DFT results

Mg2Ga (space group P63/mmc) by HSE06 -> calculated band gap 0.00 eV
Li2TlPBr6 (space group R-3) by DD-r2SCANH -> calculated smallest direct gap 3.700 eV
NbVMo2 (space group Fm-3m) by HSE06 -> calculated band gap 0.00 eV
ScFeAu4 (space group P4/mmm, tetragonal) by PBEsol+SOC -> net magnetic moment 0.52 μB per atom
BaAgP (space group I41md, tetragonal) by PBEsol -> lowest optical phonon at the zone centre (negative if imaginary) 65.45 cm⁻¹, mean lattice thermal conductivity at 300 K 2.976 W/(m K), lattice thermal conductivity across the c axis at 300 K 3.083 W/(m K), lattice thermal conductivity along the c axis at 300 K 2.761 W/(m K), mean lattice thermal conductivity at 300 K with a single isotope of each element 2.993 W/(m K)
KRbLi2ZrTe4 (space group P2, monoclinic) by SG4 -> volume 33.9 Å³ per atom
Sr4OSe3 (space group P4/mmm) by PBEsol -> lowest optical phonon at the zone centre (negative if imaginary) -137.6 cm⁻¹, mean electronic relative permittivity 5.194, long-wavelength refractive index (mean over directions) 2.279, birefringence (extraordinary less ordinary index) -0.018
BeSe2 (space group C2/m, monoclinic) by HSE06 (remark: doubtful: it includes the strain energy of another functional's geometry) -> formation energy -0.23 eV per atom
Ti3Mn2Pd (space group P4/mmm, tetragonal), keeping the Hf3Mn2Pd lattice by r2SCAN-L -> density of states within about 0.2 eV of the Fermi level 0.455 states/eV per atom
CuSiAsTe (space group R3m, rhombohedral) by PBEsol -> density of states within about 0.2 eV of the Fermi level 0.296 states/eV per atom, mean Fermi velocity 4.198 10⁵ m/s
W2TaAl3 (space group Cmmm) by PET-OMat-S (machine-learned potential) -> shear modulus (Hill average) 76.67 GPa, Young's modulus (Hill average) 201.4 GPa, Poisson's ratio (Hill average) 0.313, longitudinal speed of sound in a polycrystal 5.073 km/s, transverse speed of sound in a polycrystal 2.646 km/s, elastic Debye temperature 350.4 K
B19′ NiTi by r²SCAN -> volume 13.5 Å³ per atom [experimental value: volume = 13.73 Å³/atom (diffraction)]
PdPtAgGa (space group I4/mmm, tetragonal), +2% biaxial strain parallel to (001), zero out-of-plane strain by MACE-MPA-0 (machine-learned potential) (remark: without LO-TO splitting) -> highest zone-center phonon frequency 177 cm⁻¹
BaB2GeO6 (space group R-3, rhombohedral), +0.75% [0001] uniaxial strain by r²SCAN -> mean transverse strain -0.176 %
Cs2Na2OAt2 (space group I4/mmm, tetragonal) by r²SCAN -> lowest optical phonon at the zone centre (negative if imaginary) -87.35 cm⁻¹, mean electronic relative permittivity 3.373, long-wavelength refractive index (mean over directions) 1.837
Ag3Te2 (space group P4mm, tetragonal) by r²SCAN -> density of states within about 0.2 eV of the Fermi level 0.501 states/eV per atom, Drude plasma energy (mean over directions) 3.277 eV, Drude plasma energy (in the basal plane) 3.541 eV, Drude plasma energy (along c) 2.672 eV, resistivity times mean free path, ρλ (mean over directions) 24.49 10⁻¹⁶ Ω m², resistivity times mean free path, ρλ (in the basal plane) 21.99 10⁻¹⁶ Ω m²